Compound; Symmetry; System; Method; Remark; Total magnetic moment per atom [μ_B/atom]; experimental value
CrCo4Rh4; Cm; -; PBEsol; doubtful; 0.55; -
MnCo4Pd; P2/m; -; PBEsol; -; 1.68; -
A15 iron(001) slab; -; 7.2 Å film; r2SCAN; -; 2.81; -
FeRh2Ge; -; (100)-oriented film, about 8 Å thick (on the ordered crystal's own axes), with Co for the outermost Fe; HSE06; -; 0.95; -
Tl2MnSiSe4(100) slab; I-42m; 4.0 Å film; r2SCAN; not the ground state; 0.62; -
Fe2CoNi(11-20) slab; R3m; 7.4 Å film; r2SCAN+rVV10; -; 2.12; -
Mn2As (dimanganese arsenide); F-43m; (110) slab, 5.8 Å film; mBEEF; doubtful: the cells may be in different spin or electronic states, so their differences needn't come from the stated change; 1.54; -
TiMnRhGe; -; (110) film, about 13 Å thick, with Sn for the outermost Ge; PBEsol; -; 0.20; -
Ba4ZrRu3O12; R-3m; -; HSE06; -; 0.20; -
Hf3Ir3Co3Al2In; Imm2; -; r2SCAN+rVV10; -; 0.25; -
Co2PtNi2; -; (001) film, about 8 Å thick ({110} on the underlying tetragonal axes); HISS; doubtful: the run may have ended in a false, metastable or unconverged electronic or spin state; 1.25; -
Ba2La2CoTe2O12; R-3; -; B3PW91; -; 0.16; saturation moment per atom = 0.1105 μB (powder, in a saturating field, 1.3 K, pulsed-field magnetisation)
Fe5Pt; R-3m; -; r2SCAN; not the ground state; 2.48; -
Ru3RhCo3(11-20) slab; R3m; 3.9 Å film; vdW-DF2; -; 0.67; -
LuCoH3(100) slab; Cmcm; 3.5 Å film; r2SCAN+rVV10; -; 0.20; -
LaCoNiAs2; I-4m2; -; r2SCAN; -; 0.32; -
V2FePt3; Cmmm; (010) surface, 5.7 Å film; HSE06; not the ground state; 1.45; -
Zr2FeRuCo8; P-4m2; -; r2SCAN; -; 1.37; -
RbMnSe2; I-4m2; -; HSE06; -; 1.00; -
Sc3Ir2Co(010) slab; Cmmm; 13.4 Å film; HSE06; -; 0.20; -
Cr16CoNi; C2/m; -; PBEsol; -; 0.14; -
Ni4Cu3(100) slab; I4/mmm; 3.7 Å film; HSE06; -; 0.54; -
NbCo2Ni; R-3m; -; PBEsol+SOC; -; 0.12; -
RhCo3; P63/mmc; (0001) surface, 8.1 Å film; PBEsol; -; 1.55; -
CoPd; R-3m; (10-11) surface, 9.1 Å film; HSE06; doubtful: the cells may be in different spin or electronic states, so their differences needn't come from the stated change; 1.20; -
double perovskite Sr2CuOsO6(100) slab; -; 5.3 Å film; r2SCAN; -; 0.10; -
Zr3Cr2N5(100) slab; C2/m; 8.8 Å film; HSE12s; -; 0.70; -
FeIrB; -; (100)-oriented film, about 8 Å thick (on the ordered crystal's own axes); PBEsol; -; 0.83; -
MgNd2Ni2; P4/mbm; -; r2SCAN; -; 1.37; -
PtPd2Ni4(11-20) slab; R3m; 5.3 Å film; r2SCAN; -; 0.66; -
CoO8Cl2; R-3; sheet, 2 layers; rVV10; -; 0.27; -
inverse Heusler Mn2CoSb(110) slab; -; 6.3 Å film; SCAN+rVV10; -; 2.21; -